Calculated properties

formula  space group  system  lab value  theory  remark  result
calcium indium oxide  #62  -  band gap 3.2 eV (powder, approximate, RuO2-loaded photocatalyst), band gap 3.88 eV (orthorhombic, powder, diffuse reflectance)  HSEsol  -  calculated smallest direct gap 3.65 eV; calculated electronic band gap Eg with SOC included 3.64 eV; ρ_calc 6.48 g/cc; ΔE vs. competing phases -20 meV atom⁻¹
Tm2Cu2Hg  P4/mbm  -  -  r²SCAN  -  ΔEf -0.40 eV/atom
Zn2GaPN4  #31  -  -  HSE  -  calculated E_gap 3.69 eV
Li2Mn3F8  #2  neutral missing manganese atom  -  r²SCAN+U  -  change in net spin moment caused by a single vacancy -3 μB
(010) Ba2SmInSe5 surface  #36  -  -  band alignment in G0W0 (on r²SCAN's bands)  4f levels left out  IP (G0W0) 6.99 eV; EA (G0W0) 4.56 eV; E_CBM − E(H⁺/H₂) at pH 7 (G0W0, vacuum energy scale) -0.54 eV; E(O2/H2O) − E_VBM (G0W0, pH 7) 1.73 eV; limiting driving force for water splitting at pH 7 on the most stable surface (G0W0) -0.54 eV
Sm3InS6  #36  -  -  r²SCAN  4f moments left out  net magnetic moment μ 0.00 μB per atom
Lu2O2(O2)  #12  phosphorus interstitial  -  r²SCAN, against HSE06's band edges  -  donor ionisation energy (EC − ED) 3.74 eV; acceptor ionization energy 2.18 eV; distance of the deepest charge transition level from the closer band edge 2.64 eV
SrMg2Ag4  #139  -  -  r²SCAN+rVV10  -  net magnetic moment μ 0.00 μB per atom
Y3Si2  #127  -  -  r²SCAN  the magnetic order is undecided  net magnetic moment μ 0.14 μB per atom
Lu12FeTa3O28  #5  -  -  r²SCAN  -  K0 160 GPa
BaSrBiSbO6  R3  (10-14) surface  -  r²SCAN  -  surface formation energy 0.78 J m⁻²
Sc2Zr  #12  -  -  r²SCAN+rVV10  -  K0 69 GPa